Simulation summary

With HSE06+D3(BJ), we obtain for SbF4 (space group P1) a calculated band gap of 4.98 eV.
Calculations on a nanosheet of K2O (on the lattice of Tl2O) with WC yield a WF of 1.60 eV.
With MACE-MPA-0 (machine-learned potential), we obtain for Zn3Pt5 (space group Cmmm) an E_f of -0.46 eV/atom.
With rev-vdW-DF2, we obtain for Pt2ZrSSe5 (space group P3m1) a N(E) within ~0.2 eV of EF of 0.119 states/eV per atom.
With DD-PBE0, we obtain for CdClI (space group C2/m) a calculated Eg (direct) of 4.176 eV.
With EAM (force field), we obtain for AuNi4Pt5 (space group P4/mmm) a single-crystal elastic constant C44 of 68.54 GPa, a Poisson's ratio from the Hill-averaged bulk and shear moduli of 0.391, a polycrystalline longitudinal elastic wave velocity vl of 3.951 km/s, an aggregate shear-wave velocity VS of 1.670 km/s and a ΘD (elastic) of 237.1 K.
With DFT-HSE06, we obtain for BaMnOsO6 (space group P312) (-3% biaxial strain in the (0001) plane) (remark: doubtful) a calculated band gap of 0.00 eV.
With DFT-r2SCAN, we obtain for Ge (space group P43212) (+3% biaxial strain in the (100) plane) a median of the energy distribution of optical transitions of 2.328 eV, a ΔE vs. the undeformed cell of 15.86 meV per atom and an average in-plane stress (σxx + σyy)/2 (tensile > 0) of 3.997 GPa.
Calculations on Sn2Ca4S3O5 (space group Pm) with WC (remark: doubtful) yield a mh* (harmonic average over directions) of 0.762 m0.
With rev-vdW-DF2, we obtain for Ga7InSe5S3 (space group P3m1) an E_f of -0.60 eV/atom.
Calculations on CoIr (space group Pm-3m) with PET-OMat-S (machine-learned potential) (remark: not the ground state) yield an E_f of 0.24 eV/atom.
Calculations on Al2NiTi (space group P4/mmm) with DFT-r2SCAN yield a N(E) within ~0.2 eV of EF of 0.452 states/eV per atom and a mean carrier speed at the Fermi energy of 4.365 10⁵ m/s.
With rSCAN, we obtain for Au2Mg2SrSi2 (space group R-3m) (remark: doubtful: it includes the strain energy of another functional's geometry) an E_f of -0.54 eV/atom.
Calculations on Sn8Fe (space group P-62m) with DFT-HSE06 yield a volume per atom of 24.7 Å³ per atom.
Calculations on Cr2TaMoC4 (space group Pmm2) (Pmm2 order with 44% unlike pairs) with DFT-r2SCAN yield a calculated band gap of 0.00 eV.
With r2SCAN+SOC, we obtain for WGe2 (space group I4/mmm) a N(E) within ~0.2 eV of EF of 0.216 states/eV per atom and a mean carrier speed at the Fermi energy of 4.537 10⁵ m/s.
Calculations on VTi3S3Se5 (space group P3m1) (+3% uniaxial strain along [1-100], other dimensions held) with HSE06+D3(BJ) yield a calculated band gap of 0.00 eV.
With MVS, we obtain for NiGe2 (space group C2/m) a N(E) within ~0.2 eV of EF of 0.306 states/eV per atom.
With DFT-PBEsol, we obtain for TiN (space group F-43m) a volume per atom of 11.8 Å³ per atom. Measurements on TiN (Fm-3m) find a volume of 9.51 Å³/atom (diffraction).
With DFT-HSE06, we obtain for PdBa2Se (space group R-3m) a volume per atom of 35.9 Å³ per atom.
With DFT-r2SCAN, we obtain for CoCu2S3 (space group Pmmn) (-0.5% uniaxial strain along [001]) a maximum distance from Cu to its first-shell neighbors of 2.299 Å.
With DFT-r2SCAN, we obtain for In5SbAs4 (space group I4/mmm) (at 1 GPa) a volumetric strain of -1.442 %.
Calculations on AlTlPo2 (space group I4/mcm) (+4.5% biaxial strain in the (001) plane) with DFT-HSE06 yield a calculated Eg (direct) of 0.616 eV, a median of the energy distribution of optical transitions of 3.606 eV, a ΔE vs. the undeformed cell of 16.20 meV per atom and an average in-plane stress (σxx + σyy)/2 (tensile > 0) of 1.578 GPa.
Calculations on bct In with HSE12s yield a N(E) within ~0.2 eV of EF of 0.419 states/eV per atom and a mean carrier speed at the Fermi energy of 16.48 10⁵ m/s.